Within r2SCAN, Cr2Ru5Rh5 (Pmmm, No. 47) ((1+1) SL) is found to have a V/N of 13.3 A^3/atom.
Within PBEsol, D022 VNi3 (I4/mmm, No. 139) is found to have a V/N of 10.8 A^3/atom. Experimentally, it has a volume of 11.14 Å³/atom (diffraction).